Co2S6Ta9 (space group P-62m) was studied in r2SCAN+rVV10, where its heat of formation equals -0.83 eV/atom.
Within r2SCAN+rVV10, pyrite-type palladium diarsenide is found to have a heat of formation of -0.37 eV/atom.
hexagonal Ni3Sn was studied in r²SCAN, where its heat of formation equals -0.12 eV/atom. Measurements on Ni3Sn (P63/mmc) find a formation enthalpy of -93.8 kJ/mol (LT, 298 K).
Within r²SCAN, D03 Co3Fe is found to have a heat of formation of -0.08 eV/atom.
C4Zr5 (space group R-3m) was studied in r²SCAN, where its heat of formation equals -0.91 eV/atom.
Within r²SCAN, C5NbZr4 (space group R-3m) is found to have a heat of formation of -0.94 eV/atom.
Within r²SCAN, GdMg2Sn (space group I4/mmm) is found to have a heat of formation of -0.29 eV/atom.
W3Al2Si4 (space group C2) was studied in r²SCAN, where its heat of formation equals -0.27 eV/atom.
Within r²SCAN, tetragonal strontium magnesium tungstate is found to have a heat of formation of -3.03 eV/atom.
Cr3Si (trichromium silicide) (space group Pm-3n) was studied in GGA-PBEsol, where its heat of formation equals -0.40 eV/atom. As measured, it has a formation enthalpy of -30 kcal/mol (298 K).
Bi6O12V (space group R-3) was studied in r2SCAN+rVV10, where its heat of formation equals -1.49 eV/atom.
Cu28La3O48Tm (space group Fm-3) was studied in r2SCAN+U, where its heat of formation equals -0.98 eV/atom.
Within r²SCAN, TiCu4 (space group Pnma) is found to have a heat of formation of -0.09 eV/atom. Experiment gives it a formation enthalpy of -27.65 kJ/mol (calorimetry).
ordered In0.5Al0.5N (space group P3m1) was studied in r2SCAN+rVV10, where its heat of formation equals -0.79 eV/atom.
rock-salt ScP (space group Fm-3m) was studied in r2SCAN+rVV10, where its heat of formation equals -1.71 eV/atom. As measured, ScP (Fm-3m) has a formation enthalpy of -343 kJ/mol (298 K, Knudsen effusion at 1767-2209 K).
In5Sb3SnTe (space group C2221) was studied in r2SCAN+rVV10, where its heat of formation equals -0.20 eV/atom.
H2Mg5O6 (space group R-3m) was studied in r2SCAN+rVV10, where its heat of formation equals -2.58 eV/atom.
BiGd12Nb3O28 (space group C2/m) was studied in r²SCAN, where its heat of formation equals -3.40 eV/atom.
Within r²SCAN, Al5Co2Ti (space group I4/mmm) is found to have a heat of formation of -0.47 eV/atom.
Within r²SCAN, CaLa2Sb2 (space group I4/mmm) is found to have a heat of formation of -1.24 eV/atom.
Al4C2SSe (space group P21) was studied in r²SCAN, where its heat of formation equals -0.65 eV/atom.
As3SY4 (space group I4/mmm) was studied in r²SCAN, where its heat of formation equals -1.97 eV/atom.
LaRuSi3 (space group I4mm) was studied in r²SCAN, where its heat of formation equals -0.73 eV/atom.
GeMnO4Zn (space group P4322) was studied in r2SCAN+U+rVV10, where its heat of formation equals -1.91 eV/atom.